First-principles data

* Pb4MgSeS4 (space group P3m1): HSE06 calculated band gap 1.36 eV
* CaP3NOF18 (space group P1): HSE06 calculated band gap 4.38 eV
* PbAl9P9Te2S36 (space group P1): HSE06 calculated band gap 1.33 eV
* ordered HfRu2Sn0.5Ge0.5 (space group R-3m): HSE06 calculated band gap 0.40 eV
* Sb3AsO6 (space group P21): HSE06 calculated band gap 4.21 eV
* PbSn3Se4 (space group P21/m): HSE06 calculated band gap 1.06 eV
* Mn2AlB2 MAB phase (space group Cmmm): PBEsol calculated band gap 0.00 eV [measured: band gap = 0 eV (metallic, no gap)]
* AgScSeS (space group R3m): HSE06 calculated band gap 2.06 eV
* AuInSiTe4 (space group I-4): HSE06 calculated band gap 1.54 eV
* RbCuHfTe3 (space group Cmcm): HSE06 calculated band gap 0.32 eV
* Li2Zn4O5 (space group I-4): r²SCAN calculated band gap 2.04 eV
* HfTa2N (space group Immm): rev-vdW-DF2 calculated band gap 0.00 eV
* NiTeS (space group Pnma): r²SCAN calculated band gap 0.00 eV
* AlSiS3 (space group R-3): HSE06+D3 calculated band gap 3.35 eV
* In3HfO6 (space group R-3): r²SCAN calculated band gap 0.00 eV
* chalcopyrite zinc silicon arsenide: DD-RSH-CAM with spin-orbit coupling calculated band gap 1.69 eV [measured: band gap = 1.7 eV (chalcopyrite, 300 K, direct)]
* Cs2RbHf3Ge3SbO16 (space group Cc): r²SCANh calculated band gap 5.21 eV
* In3Ga3As2P4 (space group I-42d): HSE06 calculated band gap 1.54 eV
* Ti3GeO8 (space group P-4m2): G0W0 with spin-orbit coupling calculated band gap 4.06 eV
* Ba3Sn2O5S2 (space group I4/mmm): DD-RSH-CAM with spin-orbit coupling calculated band gap 2.18 eV
* SbAsTe2Se (space group R3m): HSE06 with spin-orbit coupling calculated band gap 0.38 eV
* KTaO2 (space group P63/mmc): HSE06 calculated band gap 1.96 eV
* BaTaVO6 (space group P21): r²SCAN+rVV10 calculated band gap 2.61 eV
* Cs4Mg3Br2Cl8 (space group Cmce): HSE06 calculated band gap 5.97 eV
* Cs4CdGa12Sb6P4 (space group Cm): HSE06 calculated band gap 0.87 eV
* chalcopyrite zinc tin arsenide: HSE06+D3 calculated band gap 0.91 eV [measured: band gap = 0.7 eV]
* gallium nitride (space group Fm-3c): r²SCAN calculated band gap 2.41 eV [measured: GaN (hexagonal, P63mc): band gap = 3.45 eV]
* fresnoite (Ba2TiSi2O8): HSE06 calculated band gap 5.85 eV
* Sc3MgC (space group Pm-3m): r²SCAN calculated band gap 0.00 eV
* SmBiO3 (space group R-3): HSE06 (remark: 4f levels left out) calculated band gap 4.16 eV
* KLaP2S6 (space group P21/c): r²SCAN+rVV10 calculated band gap 3.15 eV
* IrSbAs (space group P21/c): HSE06 calculated band gap 1.31 eV [measured: IrSbAs (phase not stated): band gap = 0.4 eV (ceramic, thermal gap, approximate, from data up to 800 K, resistivity vs temperature)]